According to HSE06, Rb2CuAuO4 (Amm2) has a computed lowest direct band-gap energy E_dir of 2.873 eV.
According to PBEsol, lanthanum orthoniobate (P2/c) has a computed lowest direct band-gap energy E_dir of 3.578 eV. In experiments on LaNbO4 (monoclinic fergusonite, C2/c), the band gap is 4.35 eV (powder, UV-vis diffuse reflectance).
According to HSE06, tetragonal silver gallium disulfide (+3% (110) biaxial strain) has a computed lowest direct band-gap energy E_dir of 2.122 eV, a strain energy of 12.67 meV/atom and an average in-plane stress (σ_xx + σ_yy)/2 (tensile > 0) of 3.050 GPa. When unstrained AgGaS2 (I-42d) is measured, the band gap is 2.62 eV (298 K).
According to evGW0@r²SCAN, Ga3Al2AsSb4 (Imm2) (ε_[010] = -0.75%, uniaxial) has a computed lowest direct band-gap energy E_dir of 1.195 eV.
At the r²SCAN+D3(BJ) level, zirconium trisulphide (P21/m) (ε_[100] = +2.25%, uniaxial) shows a computed lowest direct band-gap energy E_dir of 1.519 eV. As measured, unstrained ZrS3 (ZrSe3 type, P21/m) has a smallest direct gap of 2.57 eV (single crystal, E perpendicular to b, optical absorption).
At the HSEsol level, In2Ga2AsSb3 (P-4m2) shows a computed lowest direct band-gap energy E_dir of 0.353 eV and a m_h* (harmonic average over directions) of 0.060 m0.
At the HSE06 level, SrCa3Te2S2 (Cmmm) (+0.75% (001) biaxial strain) shows a computed lowest direct band-gap energy E_dir of 2.727 eV.
According to HSE06, MgCu2SiSeTe3 (Cm) (+1.5% (001) biaxial strain) has a computed lowest direct band-gap energy E_dir of 1.599 eV, a strain energy of 2.361 meV/atom and an average in-plane stress (σ_xx + σ_yy)/2 (tensile > 0) of 0.935 GPa.
According to PBEsol, MgCd2WN4 (I-42m) (in the unit cell of MgZn2WN4) has a computed lowest direct band-gap energy E_dir of 2.679 eV.
At the HISS+SOC level, In5As2Sb3 (I-4m2) shows a computed lowest direct band-gap energy E_dir of 0.217 eV. Measurements on InAs0.4Sb0.6 (alloy, F-43m) find an optical gap of 0.1 eV (298 K, approximate composition of gap minimum; may be raised by Moss-Burstein shift, optical absorption).
According to PBE0+SOC, Sr6SSe3Te2 (C2/m) has a computed lowest direct band-gap energy E_dir of 3.340 eV.
At the evGW0@r²SCAN level, MgZn3Se3Te (P3m1) shows a computed lowest direct band-gap energy E_dir of 1.985 eV.